Simulation summary

Within HSE12s+SOC, Mo2RuAl3 (P63/mmc) (on the lattice of Nb2RuAl3) is found to have a calculated band gap of 0.00 eV.
Within r2SCAN meta-GGA, Al$_5$As$_3$In$_2$Sb$_4$ (R3m) is found to have a lowest optical phonon at the zone centre (negative if imaginary) of 28.36 cm⁻¹.
Within r2SCAN meta-GGA, ordered CoSn$_{1.5}$Ge$_{0.5}$ (Pn$\bar{3}$m) is found to have a density of 8.297 g/cm³, a mean distance to the nearest neighbour of 2.609 Å, a lattice constant a of 6.026 Å, a mean distance from Sn to its 4 nearest neighbours of 2.609 Å and a mean distance from Ge to its 4 nearest neighbours of 2.609 Å.
As$_2$Ba$_2$Mg$_2$O (P6$_3$/mmc) was studied in PET-OMat-S (machine-learned potential), where its shear modulus (Hill average) equals 27.58 GPa, its Young's modulus (Hill average) equals 69.21 GPa, its elastic constant C11 equals 83.19 GPa, its elastic constant C12 equals 42.09 GPa, its elastic constant C13 equals 24.48 GPa and its elastic constant C33 equals 77.37 GPa.
Within SevenNet-0 (machine-learned potential), HfO$_8$TiZr$_2$ (Imm2) is found to have a volume of 12.5 Å³ per atom.
Within GGA-PBEsol, GaInMgTe$_4$ (I$\bar{4}$) is found to have a lattice constant a of 6.130 Å, a lattice constant c of 12.17 Å, a density of 5.224 g/cm³ and a mean distance to the nearest neighbour of 2.684 Å.
Within HSE06 hybrid DFT, AsGa$_4$PSb$_2$ (Pmm2) (+1.5% [010] uniaxial strain, lateral dimensions fixed) is found to have a mean distance to the nearest neighbour of 2.498 Å, a shortest distance from As to its first shell of neighbours of 2.499 Å and a longest distance from As to its first shell of neighbours of 2.540 Å.
MnW$_3$ (Fm$\bar{3}$m) was studied in r2SCAN meta-GGA, where its lowest optical phonon at the zone centre (negative if imaginary) equals 159.4 cm⁻¹.
Within DFT-LDA, LaNi$_2$P$_2$ (I4/mmm) is found to have a density of states within about 0.2 eV of the Fermi level of 0.359 states/eV per atom.
CuPSr (P$\bar{6}$m2) was studied in PET-OMAD-S (machine-learned potential), where its bulk modulus equals 68 GPa.
Cu$_2$Ge$_2$MgSr (P$\bar{3}$m1) (in the SrMgZn$_2$Ge$_2$ lattice) was studied in GGA-PBEsol, where its resistivity from phonons at 300 K (in the basal plane) equals 21.64 μΩ cm, its resistivity from phonons at 300 K (along c) equals 36.97 μΩ cm, its electron-phonon coupling constant λ equals 0.439 and its electrons' mean free path at 300 K equals 6.575 nm.
2H-NbS2 (P63/mmc) was studied in rVV10, where its volume equals 19.7 Å³ per atom.
Ba4Cl3FAt4 (I-42m) was studied in r²SCAN+D3(BJ), where its volume equals 35.3 Å³ per atom.
Within r²SCAN+rVV10+SOC, Ge$_2$Si$_2$TiV (C2) is found to have a volume of 14.1 Å³ per atom.
SrCuO2 (Cmmm) was studied in r²SCAN+D3(BJ)-ATM, where its volume equals 13.0 Å³ per atom.
AuGe$_3$Sr (I4mm) was studied in SevenNet-0 (machine-learned potential) (remark: without LO-TO splitting), where its highest zone-center phonon equals 187 cm⁻¹.
Zn3Se2Te (Imm2) was studied in GGA-PBEsol, where its lowest optical phonon at the zone centre (negative if imaginary) equals 57.53 cm⁻¹.
Within PET-OMat-S (machine-learned potential), As$_4$Sc$_7$Zr (I$\bar{4}$2m) is found to have a volume of 20.2 Å³ per atom.
Within r²SCAN+rVV10, Al$_4$As$_4$InN (Imm2) is found to have an electron effective mass of 0.13 electron masses.
Ag2H6As2IBr (Pm) was studied in r²SCAN+D4, where its formation energy equals -0.13 eV per atom.
Within GGA-PBEsol, AsIn$_5$NP$_3$ (Imm2) (uniaxial [100] strain of -3%) is found to have a volume of 23.3 Å³ per atom.
Within vdW-DF3-opt1, PtAlF6 (C2/m) (on the lattice of PtInF6) (remark: doubtful: the average over energy may be far from the value at the Fermi level itself, and can even change the other way) is found to have a density of states within about 0.2 eV of the Fermi level of 0.690 states/eV per atom.
Within PET-OMAD-S (machine-learned potential), ScHf4Ti (Amm2) is found to have a transverse speed of sound in a polycrystal of 1.842 km/s and an elastic Debye temperature of 222.5 K.
zinc blende aluminum monophosphide (+1.5% [110]/[001] shear strain) was studied in r²SCAN+D3(BJ)-ATM (remark: without LO-TO splitting), where its highest zone-center phonon equals 447 cm⁻¹. As measured, unstrained AlP (zincblende, F-43m) has a zone-centre TO phonon of 54.5 meV.
Within r2SCAN meta-GGA, CNNaO (R3m) (at p = 5 GPa) is found to have a volume of 12.1 Å³ per atom. Measurements on CNNaO (R3m) at ambient pressure find a volume of 13.93 Å³/atom (diffraction).
Within HSE06 hybrid DFT, AuCl$_2$IK$_3$Rb (Pm) is found to have a calculated band gap of 3.62 eV.
MnMoTa$_8$ (P$\bar{1}$) was studied in GGA-PBEsol, where its longitudinal speed of sound in a polycrystal equals 4.412 km/s, its transverse speed of sound in a polycrystal equals 2.058 km/s and its elastic Debye temperature equals 270.1 K.
Ir$_5$Re (Cmmm) ((001) in-plane biaxial strain of +3%, no out-of-plane cell relaxation) was studied in r2SCAN meta-GGA, where its lowest optical phonon at the zone centre (negative if imaginary) equals 49.94 cm⁻¹.
Within optB88-vdW, HfS$_3$TeZr (P3m1) is found to have a bulk modulus of 37 GPa.
Within SevenNet-l3i5 (machine-learned potential), ZnB2O4 (Cccm) is found to have a formation energy of -1.89 eV per atom.
Sr2SeH2 (I4/mmm) was studied in BEEF-vdW, where its calculated smallest direct gap equals 2.456 eV.
ordered Mg$_{0.5}$Zn$_{0.5}$S (P$\bar{4}$m2) (+1% (001) biaxial strain) was studied in r2SCAN meta-GGA, where its energy relative to the unstrained cell equals 0.842 meV/atom and its mean in-plane stress, positive in tension equals 0.671 GPa.